C2N4O4S3 (space group C2/c, no. 15), -3% biaxial strain in the (001) plane; rVV10; V/N 14 A^3/atom; vs observed: unstrained C2N4O4S3 (C2/c): volume 15.61 Å³/atom (293 K, diffraction)
VMg2O3 (space group Immm, no. 71), -2% uniaxial strain along [010]; r2SCAN; CBM effective mass 0.41 m₀
PdZrCa2O6 (space group Fm-3m, no. 225); LDA (remark: doubtful); CBM effective mass 0.39 m₀
vanadium dioxide(R), -2.25% uniaxial strain along [110]; MACE-MPA-0 (machine-learned potential); energy relative to the unstrained structure 4.989 meV per atom; uniaxial stress σ (positive in tension) -6.987 GPa
InNiPd2 (space group P4/mmm, no. 123), on the lattice of Pd2AuIn; PBEsol; net magnetic moment μ 0.1 Bohr magnetons per atom
HfAg2Cl6 (space group R-3, no. 148); LDA; calculated energy gap 2.8 eV
RuTlNaF6 (space group F-43m, no. 216); SevenNet-l3i5 (machine-learned potential); formation energy per atom -2.0 eV/atom
Mg3S2Se (space group Cm, no. 8); WC (remark: doubtful: it includes the strain energy of another functional's geometry); formation energy per atom -1.4 eV/atom